Calculated properties

Q: What does PBE give for rhombohedral ordered Mg0.5Zn0.5SiO3 in R3, no. 146 (remark: doubtful)?
A: The directionally averaged hole effective mass (harmonic mean) is 2.670 m_e.

Task: estimate the PBEsol result for trigonal ordered Sn0.25Si0.75O2 in P3, no. 143.
Answer: V/N 17.6 Å³ per atom

Task: estimate the PBE+D3(BJ) result for trigonal Sn4HfS10 in P-3m1, no. 164.
Answer: V/N 22.3 Å³ per atom

Task: estimate the MACE-MPA-0 (machine-learned potential) result for Sn2CGe in Pmn21.
Answer: lowest zone-center optical phonon frequency (negative if imaginary) 59.70 1/cm

Task: estimate the PBEsol result for NaCl-type LiH.
Answer: V/N 7.9 Å³ per atom
As measured, LiH (Fm-3m) has a volume of 8.16 Å³/atom (diffraction).

Q: What does PBE give for tetragonal Pt2NCl in P-4m2, no. 115 (+0.8% biaxial strain in the (001) plane)?
A: The elastic strain energy is 0.738 meV/atom and the avg. in-plane stress (+ = tension) is 1.082 GPa.

Task: estimate the PBE result for trigonal AlGaInN3 in P3m1, no. 156 (-1.5% biaxial strain in the (11-20) plane).
Answer: V/N 10.2 Å³ per atom

Q: What does PBE give for monoclinic AlGaO3 in Cm, no. 8 (at 5 GPa)?
A: The longest Ga–neighbour distance in the first coordination sphere is 2.052 Å and the volume strain ε_V is -2.790 %.

Task: estimate the r2SCAN result for cubic AlNb3N4 in Pm-3m, no. 221.
Answer: density of states within about 0.2 eV of the Fermi energy 0.529 states/eV per atom

Q: What does optB88-vdW give for trigonal ordered InSe0.25S0.75 in P3m1, no. 156?
A: The electron effective mass m* is 0.11 m_e.

Q: What does revTPSS give for monoclinic Ru2W3Si10 in C2/m, no. 12?
A: The density of states within about 0.4 eV of the Fermi energy is 0.193 states/eV per atom.

Q: What does MACE-MPA-0+D3(BJ) (machine-learned potential) give for hexagonal Al2NP in P-6m2, no. 187 (remark: without LO-TO splitting)?
A: The highest Γ-point phonon frequency is 699 1/cm.

Q: What does WC give for cubic PbCsI3?
A: The electron effective mass m* is 0.16 m_e.

Q: What does PBE give for RbTe2O6 in Fd-3m (on the lattice of CsTe2O6)?
A: The mean NN distance is 2.144 Å and the average distance from the Rb site to its 6 nearest neighbors is 3.233 Å.

Task: estimate the PBEsol result for monoclinic Ta2ScYO8 in P2, no. 3 (+0.75% biaxial strain in the (010) plane).
Answer: V/N 12.1 Å³ per atom

Task: estimate the r2SCAN result for Sn5Ge11 in Pmm2 (+0.75% biaxial strain in the (010) plane).
Answer: computed E_gap 0.00 eV

Task: estimate the PET-OMat-S (machine-learned potential) result for tetragonal Ni3Mn in P4/mmm, no. 123 (+0.8% uniaxial strain along [001]).
Answer: V/N 10.8 Å³ per atom
As measured, unstrained Ni3Mn (Pm-3m) has a volume of 11.60 Å³/atom (diffraction).

Task: estimate the MACE-MPA-0 (machine-learned potential) result for NaLiLa2Hf4O12 in P1.
Answer: lowest zone-center optical phonon frequency (negative if imaginary) 66.93 1/cm

Task: estimate the PET-OMAD-S (machine-learned potential) result for tetragonal Ge3C in P-4m2, no. 115.
Answer: C44 76.34 GPa, Hill-averaged Poisson ratio 0.267, Vickers hardness H_V from an empirical formula 8.631 GPa, aggregate compressional wave velocity V_P 5.623 km/s, shear sound speed (polycrystalline) 3.171 km/s and elastic Debye temperature θ_D 410.1 K

Q: What does HSE06 give for tetragonal Bi2ErO4Cl in P4/mmm, no. 123?
A: The net magnetization is 0.38 μB per atom.

Task: estimate the PBEsol result for monoclinic Bi2Sn2Ni3 in C2/m, no. 12 (+0.75% biaxial strain in the (001) plane).
Answer: V/N 19.1 Å³ per atom

Q: What does PBE+U give for tetragonal ZrAl2SrO6 in P4/mmm, no. 123?
A: The directionally averaged hole effective mass (harmonic mean) is 0.779 m_e.

Q: What does PBE give for Ga2S2Te in I4/mmm?
A: The computed E_gap is 0.00 eV.

Task: estimate the PBE+D3(BJ) result for cubic Sn4C3Ge in P-43m, no. 215.
Answer: formation energy per atom 0.85 eV atom⁻¹